Formula	Space group	System	Theory	Remark	Result	measured
Ag$_2$PbGeS$_4$	No. 12	at the lattice parameters of Na$_2$PbGeS$_4$	GGA-PBE	-	density of electronic states g(E) within roughly 0.2 eV on either side of the Fermi level 0.382 states/eV per atom	-
HgCdSTe	No. 156	-	PET-OMAD-S (machine-learned potential)	-	min. optical phonon freq. at Γ (imag. as negative) 18.40 cm⁻¹	-
gallium aluminum phosphide Ga$_2$AlP$_3$	No. 44	-	PET-OMat-S (machine-learned potential)	-	volume 20.9 Å³ per atom	-
WMoS$_2$Se$_2$	No. 187	-	GFN1-xTB (tight binding)	doubtful: it relaxed to a cell whose proportions differ from the given one's by over 8%	electron effective mass 0.83 mₑ	-
ZrTa4C5	C2/m	+1.6% biaxial strain in the (001) plane	r²SCAN	-	largest Zr–ligand distance in the first coordination shell 2.334 Å; strain perpendicular to the (001) plane -0.789 %	-
intermetallic AgNiCuAl	No. 99	-	GGA-PBEsol	-	density of electronic states g(E) within roughly 0.2 eV on either side of the Fermi level 0.388 states/eV per atom	-
intermetallic Co$_3$NiAl$_2$	No. 38	-	GGA-PBEsol	-	net magnetization 0.63 μB per atom	-
C54-TiSi$_2$	-	-3% uniaxial deformation along [001]	GGA-PBE	-	lattice parameter a 4.846 Å; b lattice parameter 8.281 Å; c lattice constant 8.300 Å; volumetric mass density 4.149 g/cm³; average nearest-neighbor distance 2.495 Å; shortest Si nearest-neighbour distance 2.489 Å	TiSi2 (Fddd): a = 4.8, b = 8.268, c = 8.552 Å (diffraction, on the paper's own axes); unstrained TiSi2 (C54, Fddd): density 4.12 g/cm³ (calculated from lattice constants, X-ray)
B3PAsSb	P3m1	-	MS2	doubtful: it includes the strain energy of another functional's geometry	formation energy from the elements 0.00 eV atom⁻¹	-
14H-SiC	P3m1	-	PBE0@PBE	-	calculated E$_g$ 3.39 eV	SiC (8-layer polytype, P63mc): band gap 2.8 eV (optical)
yttrium scandium gallium nitride Y$_2$Sc$_3$GaN$_6$	No. 156	-	SevenNet-l3i5 (machine-learned potential)	-	volume 12.3 Å³ per atom	-
GeS	-	sheet	TPSS	-	E$_{vac}$ − E$_{CBM}$ 3.14 eV	-
CeNi$_2$SiGe	No. 107	-	TPSS	-	density of electronic states g(E) within roughly 0.2 eV on either side of the Fermi level 1.263 states/eV per atom	-
niobium nickel aluminum silicide Nb$_8$Ni$_2$AlSi	No. 89	-	GGA-PBEsol	-	volumetric mass density 7.997 g/cm³; average nearest-neighbor distance 2.545 Å; lattice parameter a 6.204 Å; c lattice constant 4.941 Å; mean bond length between the Al site and its 10 nearest neighbours 2.664 Å	-
Al$_2$Ga$_2$P$_2$AsSb	No. 8	-1.5% equibiaxial strain in (100)	GGA-PBEsol	-	volume 22.4 Å³ per atom	-
intermetallic Mn$_2$GaAl	No. 47	↑↓↑↓ spin stacking of (001) planes	RPBE	-	net magnetization 0.00 μB per atom	-